Simulation summary

Formula, Space group, System, lab value, Theory, Remark, Result
NaPF6, Fm-3m, -, volume = 13.79 Å³/atom (diffraction), PBEsol, doubtful, volume 14.9 Å³/atom
BiSb, P21/m, -1% uniaxial strain along [001], -, r2SCAN, -, theoretical energy gap 0.00 eV
TaNb2WRu2, P4mm, -, -, TPSS, -, D(E) averaged from about 0.2 eV below to about 0.2 eV above E_F 0.827 states/eV per atom
Bi4S3Te3, R3m, -, -, PBE+D3(BJ), -, lattice parameter along the a axis 4.188 angstrom; unit cell dimension c 57.64 angstrom; D_calc 7.481 g cm⁻³; avg. NN distance r_NN 2.953 angstrom
Ca2ZrTiO6, P4/mmm, using the Pb2ZrTiO6 cell parameters, -, AM05, -, "theoretical direct gap E_g,dir 2.382 eV"
Ba2TaZrO6, P4/mmm, -, -, PBEsol, -, volume 14.1 Å³/atom
Sb2Te, Cmce, under an applied pressure of 6 GPa, -, PET-OMat-S (machine-learned potential), doubtful: it relaxed to a cell whose proportions differ from the given one's by over 8%, volume 27.4 Å³/atom
MgNiF4, Cmmm, -, -, PBEsol, -, maximum site-projected spin moment 1.686 Bohr magnetons
IrCu2Ni, P3m1, -, -, PBE, -, heat of formation 0.08 eV atom⁻¹
LiMnF4, Pbcn, -, -, r2SCAN, -, maximum site-projected spin moment 3.780 Bohr magnetons
CuSnO2, I4mm, -, -, PBE+D3(BJ), doubtful, magnetization M 0.05 μB per atom
MgZn2O3, Imm2, +2% (001) biaxial strain, -, PBE, -, volume 12.4 Å³/atom
Y2Sc3N5, R-3m, -, -, PET-OMat-S+D3(BJ) (machine-learned potential), without LO-TO splitting, maximum zone-center phonon frequency (no LO-TO splitting) 611 cm^-1
Cu2SSe, P3m1, +1% biaxial strain in the (0001) plane, -, PBE, -, D(E) averaged from about 0.4 eV below to about 0.4 eV above E_F 0.334 states/eV per atom
Cu3TaAs2I2, Cmm2, -0.75% (010) biaxial strain, -, PET-MAD-S 1.6 (machine-learned potential), -, E_strained − E_unstrained 0.604 meV per atom; average in-plane stress (tensile positive) -0.503 GPa
Ga2CS, R3m, "uniaxially strained by +2% along [0001], zero transverse strain", -, PBEsol, -, applied uniaxial stress (σ > 0 for tension) 2.591 GPa